First-principles data

Within HSE06, Ti₂Co₅NiAl₄ [No. 139] (+1.5% axial strain along [001] at fixed cross-section) is found to have a density of electronic states g(E) within roughly 0.4 eV on either side of the Fermi level of 0.458 states/eV per atom, an elastic strain energy of 2.844 meV atom⁻¹ and a longitudinal stress in uniaxial tension (+) or compression (−) of 3.579 GPa.
B27 TiSi (+6.75% shear, axes [001] and [010]) was studied in AM05, where its density of electronic states g(E) within roughly 0.2 eV on either side of the Fermi level equals 0.325 states/eV per atom.
Sr2TeSeV4O16 [C2/m] (+1.5% uniaxial strain along [100], other dimensions held) was studied in PBEsol, where its elastic strain energy equals 0.537 meV atom⁻¹ and its longitudinal stress in uniaxial tension (+) or compression (−) equals 1.083 GPa.
Li₃LaAg₄ [No. 166] was studied in PET-OMAD-S (machine-learned potential), where its incompressibility equals 42 GPa.
Within rev-vdW-DF2, CH3SiNO [Pnma] is found to have a computed minimum direct energy gap of 5.971 eV.
Within PBEsol, FeNi₂ [No. 62] is found to have a density of electronic states g(E) within roughly 0.4 eV on either side of the Fermi level of 0.942 states/eV per atom, a spin polarisation near the Fermi level of -54.64 % and a maximum atom-resolved spin moment of 2.674 μ_B.
Ce2PdGe [P21/m] was studied in MACE-MPA-0 (machine-learned potential), where its atomic volume equals 24.4 Å3/atom.
In₃AlAs₂Sb₂ [No. 156] was studied in MS0, where its atomic volume equals 30.2 Å3/atom.
TaTi₅Co₂ [No. 115] was studied in EAM (force field) (remark: without LO-TO splitting), where its highest phonon wavenumber at q = 0 (without LO–TO splitting) equals 454 cm-1.
Within HSE06, SiGe [P-4m2] (+1.5% biaxial strain in the (100) plane) is found to have an onset of the high-absorption region (α ≥ 10/μm) of 2.635 eV, a R at 589 nm of 35.06 %, a refractive index at a wavelength of 589 nm of 3.903, an extinction coefficient at 589 nm of 0.039, a refractive index at a wavelength of 193 nm of 1.115 and an extinction coefficient at 193 nm of 2.914.
SrMg2Ir4Si4 [I-42m] was studied in PBEsol, where its density of electronic states g(E) within roughly 0.4 eV on either side of the Fermi level equals 0.384 states/eV per atom.
PbMg₂Cl₆ [No. 162] (+2.25% shear, axes [11̄00] and [112̄0]) was studied in PBEsol+D3, where its computed bandgap equals 4.09 eV.
WCo₂Pt [No. 123] was studied in SevenNet-0 (machine-learned potential), where its formation enthalpy equals -0.16 eV atom⁻¹.
Within HSE06, PtCuPS₂ [No. 36] is found to have a computed bandgap of 0.73 eV.
C6N4 [P21/c] was studied in rev-vdW-DF2, where its atomic volume equals 15.2 Å3/atom.
CaI2 [Pnma] was studied in PBEsol, where its hole effective mass (harmonic mean over directions) equals 0.809 m0, its Voigt–Reuss–Hill shear modulus equals 6.22 GPa, its Young's modulus E in the Hill approximation equals 15.96 GPa, its Hill-averaged Poisson ratio equals 0.283 and its longitudinal wave velocity of the polycrystalline aggregate equals 2.254 km/s.
Within r2SCAN, ZnN₆ [No. 5] (biaxially strained by +2.4% in the (010) plane, cell otherwise fixed) is found to have a hole effective mass (harmonic mean over directions) of 1.878 m0, an elastic strain energy of 1.018 meV atom⁻¹ and a mean in-plane normal stress in the tension-positive convention of 1.033 GPa.
Within HSE06, Ca₄Sn₂S₃O₅ [No. 6] is found to have a minimum first-shell distance around Ca of 2.249 Å and a maximum distance from Ca to its first-shell neighbors of 2.781 Å.
HfZrCSi [No. 160] (constrained to the HfTaCSi lattice) was studied in TPSS, where its density of electronic states g(E) within roughly 0.2 eV on either side of the Fermi level equals 0.309 states/eV per atom and its average Fermi velocity equals 6.168 10⁵ m/s.
Within HSE06+D3(BJ), C18H8B2N4O4 [P-1] is found to have an atomic volume of 11.4 Å3/atom. Experiment gives it a volume of 11.64 Å³/atom (173 K, diffraction).
Sr₂Ag₂SeTeF₂ [No. 35] was studied in HSE06, where its configurational energy (P4mm ordering taken as zero) equals 2.141 meV atom⁻¹.
Within HSE06, NF [P-1] is found to have a computed bandgap of 6.12 eV.
Within PBEsol, CaCd2P2 [P-3m1] is found to have a unit-cell edge length a of 4.252 Å, a lattice parameter c of 6.930 Å, a density ρ of 5.002 g/cm³, a mean NN distance of 2.672 Å, a minimum first-shell distance around Cd of 2.600 Å and a maximum distance from Cd to its first-shell neighbors of 3.113 Å. Measurements on CaCd2P2 (P-3m1) find a = 4.277, c = 7.031 Å (diffraction) and a density of 4.87 g/cm³ (CaAl2Si2 type, X-ray density, X-ray diffraction).
Within r2SCAN, LuNiIn₂ [No. 63] is found to have an atomic volume of 19.9 Å3/atom.
Within r2SCAN, Zr₄VGe₃ [No. 140] is found to have a density of electronic states g(E) within roughly 0.4 eV on either side of the Fermi level of 0.662 states/eV per atom.
Within DD-RSH-CAM, BaSb₂Nb₂O₉ [No. 139] is found to have a computed bandgap of 3.45 eV.
ordered InP₀.₂As₀.₈ [No. 44] was studied in MACE-MPA-0 (machine-learned potential), where its minimum optical phonon frequency ω_min at the Γ point (imaginary modes negative) equals 42.85 cm-1.
Within optB88-vdW, ordered MgTe₀.₂Se₀.₈ [No. 71] is found to have a computed bandgap of 0.93 eV.
NaCdF3 [R3c] was studied in DD-PBE0, where its onset of the high-absorption region (α ≥ 10/μm) equals 9.409 eV, its R at 589 nm equals 2.171 %, its refractive index at a wavelength of 589 nm equals 1.346, its extinction coefficient at 589 nm equals 0.000, its refractive index at a wavelength of 193 nm equals 1.404 and its extinction coefficient at 193 nm equals 0.000.
IrCo3Ni2 [Amm2] was studied in HSE12s (remark: doubtful: the cell isn't fully relaxed), where its computed bandgap equals 0.00 eV.
CuCd₂AlTe₄ [No. 121] was studied in GAM, where its formation enthalpy equals -0.18 eV atom⁻¹.
Within HSE06, Ba₃SrMn₂O₆ [No. 5] is found to have a maximum atom-resolved spin moment of 3.651 μ_B.